Simulation summary

Calculations on the (010) surface of LaYIrGa (Amm2) (4.2 Å film) with r2SCAN+SOC yield a specific surface energy of 0.9 J/m2.
With r2SCAN-L, we obtain for K substituting for Sr (4-fold site) in Sr2CuInO3S (P4/nmm) (1 in 8) a calculated largest energy gap near the Fermi level of 1.391 eV and a calculated gap between the highest occupied and lowest unoccupied levels of 0.000 eV. Measurements on undoped Sr2CuInO3S (P4/nmm) find a band gap of 2.29 eV (powder, diffuse reflectance).
Calculations on Ta₄SnC₂As(112̄0) (P6̄m2) (4.9 Å film) with r2SCAN yield a DOS within ~0.2 eV of EF of 0.515 states/eV per atom.
Calculations on a neutral vacancy on the zirconium sublattice in HfZrFe₄ (F4̄3m) (24-atom cell) with r2SCAN yield a DOS within ~0.4 eV of EF of 0.611 states/eV per atom, a spin polarization around the Fermi energy of -28.92 %, a total spin moment per cell of 27.93 μ_B and a highest spin magnetic moment among all atomic sites of 2.476 μ_B.
With rVV10, we obtain for NbSeTe (R3m) (remark: without LO-TO splitting) a highest-frequency Γ mode without LO–TO splitting of 262 cm-1.
With HSE06, we obtain for a lead-on-copper substitution in wurtz-stannite copper zinc silicon sulfide (1 in 8) (remark: doubtful: the cell isn't fully relaxed) a calculated largest energy gap near the Fermi level of 1.561 eV, a calculated gap between the highest occupied and lowest unoccupied levels of 0.438 eV, a total spin moment per cell of 1 μ_B and a highest spin magnetic moment among all atomic sites of 0.203 μ_B. When undoped Cu2ZnSiS4 (wurtz-stannite, Pmn21) is measured, the band gap is 2.99 eV (indirect, E perpendicular to c, extrapolated to 0 K).
With HSEsol, we obtain for a two-dimensional (2D) nanosheet of Sn₂PtSe₆ (R3̄) (1 layer) an IP of 6.6 eV.
Calculations on Ti₄WCo₃(110) (P4/mmm) (4.3 Å film) with r2SCAN yield a WF of 4.1 eV.
With r2SCAN+rVV10, we obtain for W₂MoCrN₄(112̄0) (P6̄m2) (5.6 Å film) a specific surface energy of 2.7 J/m2.
With r2SCAN, we obtain for Ra₂AsI(112̄0) (R3̄m) (9.8 Å film) a specific surface energy of 0.5 J/m2.
Calculations on calcium zirconate(010) (Cmcm) (10.3 Å film) with r2SCAN+D3(BJ) yield a specific surface energy of 2.0 J/m2.
Calculations on Sb substituting for Se (4-fold site) in Rb2ThAg2Se4 (C2/m) (12.5% Sb) with MS0 (remark: doubtful) yield a total spin moment per cell of 0.333 μ_B and a highest spin magnetic moment among all atomic sites of 0.071 μ_B.
Calculations on a bromine-on-oxygen substitution (site 1 of 3) in Ag₂BiO₃ (Pnn2) (1 in 12) with r2SCAN+D3(BJ)-ATM yield a calculated largest energy gap near the Fermi level of 0.889 eV and a calculated gap between the highest occupied and lowest unoccupied levels of 0.275 eV. As measured, undoped Ag2BiO3 (orthorhombic Pnn2) has a band gap of 1.25 eV (ceramic, spectroscopic ellipsometry).
Calculations on a slab cut parallel to the (110) plane of Sc₃BC₃ (about 12 Å thick (on the ordered crystal's own axes), with Mg for the outermost Sc) with r2SCAN yield a calculated energy band gap of 0.0 eV.
With r2SCAN+D3(BJ), we obtain for a chlorine-on-sulfur substitution (site 4 of 7) in NbW₃S₇Se (Cm) (1 in 14) an a-axis length of 25.41 Å, a cell parameter along the b axis of 3.225 Å, a unit-cell parameter c of 5.582 Å, an average nearest-neighbor distance at the 3-coordinate dopant site of 2.493 Å and a lattice volume change on a per-atom basis of 0.210 %.
With r2SCAN, we obtain for Hg₂STe(110) (I4̄2d) (8.8 Å film) a calculated energy band gap of 1.0 eV.